Simulation summary

Within HSE06 hybrid DFT, B1 YN is found to have a calculated smallest direct band-gap energy Eg,dir of 1.56 eV. Measurements on YN (Fm-3m) find a smallest direct gap of 1.45 eV (powder, optical absorption edge).

Within r2SCAN0, yttrium tin fluoride (YSnF₇) (space group P2₁, monoclinic) is found to have a calculated smallest direct band-gap energy Eg,dir of 9.05 eV, a mass per unit volume of 4.26 g/cc and a formation energy with respect to competing phases of 7 meV/atom.

Ga₃O₃(PO₄) (space group R3m, rhombohedral) was studied in r2SCANh, where its calculated smallest direct band-gap energy Eg,dir equals 5.26 eV, its bandgap calculated with spin–orbit coupling (SOC) equals 5.26 eV, its mass per unit volume equals 4.85 g/cc and its formation energy with respect to competing phases equals -3 meV/atom. When it is measured, the density is 4.843 g/cm³ (trigonal, calculated from X-ray cell).

strontium aluminum nitride (Sr₃Al₃N₅) (space group P-1, triclinic) was studied in HSE06 hybrid DFT, where its calculated smallest direct band-gap energy Eg,dir equals 3.55 eV and its bandgap calculated with spin–orbit coupling (SOC) equals 3.35 eV.